First-principles data

GGA-PBEsol run on tetragonal LiTiCo6C2 (lithium titanium cobalt carbide) (space group P4/mmm, no. 123) finished: bulk modulus = 225 GPa
PET-OMAD-S (machine-learned potential) run on Si5C4Ge (space group Cm) finished: bulk modulus = 174 GPa
GGA-PBEsol run on monoclinic ScGaO3 (scandium gallium oxide) (space group C2/m, no. 12) finished: bulk modulus = 154 GPa
MACE-MPA-0 (machine-learned potential) run on orthorhombic SiGe (space group Pmc21, no. 26) finished: bulk modulus = 78 GPa
PET-OMAD-S (machine-learned potential) run on monoclinic GePSe3 (space group P21/c, no. 14) finished: bulk modulus = 25 GPa
GGA-PBEsol run on rhombohedral barium titanate finished: bulk modulus = 124 GPa; vs measured: bulk modulus = 124 GPa (rhombohedral perovskite, 175 K, high-pressure neutron powder diffraction)
PET-OMat-S (machine-learned potential) run on tetragonal K2Ag2SeTe (space group P4mm, no. 99) finished: bulk modulus = 24 GPa
r²SCAN run on B2 ruthenium aluminide, in the RuGa lattice finished: bulk modulus = 207 GPa; vs measured: unstrained RuAl (Pm-3m): bulk modulus = 208 GPa (polycrystal, experimental column of Table 8)
SevenNet-l3i5 (machine-learned potential) run on rhombohedral Mg3Zn4O7 (magnesium zinc oxide) (space group R3m, no. 160), R3m ordered phase, 29% dissimilar pairs finished: bulk modulus = 124 GPa
r²SCAN run on orthorhombic Ta-W compound TaW (space group Cmmm, no. 65) finished: bulk modulus = 256 GPa
GGA-PBEsol run on cubic tungsten carbide finished: bulk modulus = 392 GPa; vs measured: WC (P-6m2): bulk modulus = 383.8 GPa (polycrystal, ultrasonic velocities to 14 GPa)
PET-OMat-S (machine-learned potential) run on monoclinic Hg2ZnTe3 (mercury zinc telluride) (space group C2, no. 5) finished: bulk modulus = 17 GPa
GFN1-xTB (tight binding) run on trigonal Zr2SSe3 (space group P3m1, no. 156) (remark: doubtful: it relaxed to a cell whose proportions differ from the given one's by over 8%) finished: bulk modulus = 48 GPa
r²SCAN run on trigonal HfWB (hafnium tungsten boride) (space group P3m1, no. 156), in the HfWC lattice finished: bulk modulus = 243 GPa
GGA-PBEsol run on α-germanium finished: bulk modulus = 67 GPa; vs measured: bulk modulus = 75 GPa (4-coordinated)
GGA-PBEsol run on fcc lanthanum (space group Fm-3m, no. 225) finished: bulk modulus = 26 GPa; vs measured: bulk modulus = 23.1 GPa (fcc)
RPBE run on CdZn3SeTe3 (space group Pmm2) finished: bulk modulus = 39 GPa
GGA-PBE run on hexagonal W3AlC2 (tungsten aluminum carbide) (space group P63/mmc, no. 194) finished: bulk modulus = 239 GPa
WC run on zinc-blende InP (space group F-43m) finished: bulk modulus = 68 GPa; vs measured: bulk modulus = 72.5 GPa
MACE-MPA-0 (machine-learned potential) run on monoclinic HfNbO4 (hafnium niobium oxide) (space group Pc, no. 7) finished: bulk modulus = 218 GPa
PET-OMat-S (machine-learned potential) run on trigonal TiSi3C4 (space group P3m1, no. 156) finished: bulk modulus = 189 GPa
GGA-PBE run on tetragonal SnPbZr2O6 (tin lead zirconium oxide) (space group P4/mmm, no. 123) finished: bulk modulus = 157 GPa
PET-OMAD-S (machine-learned potential) run on monoclinic GaAl2As3 (gallium aluminum arsenide) (space group Cc, no. 9) finished: bulk modulus = 66 GPa
GGA-PBEsol run on cubic cadmium sulfide (space group F-43m, no. 216), in the CdSe lattice finished: bulk modulus = 32 GPa; vs measured: unstrained CdS (P63mc): bulk modulus = 64.3 GPa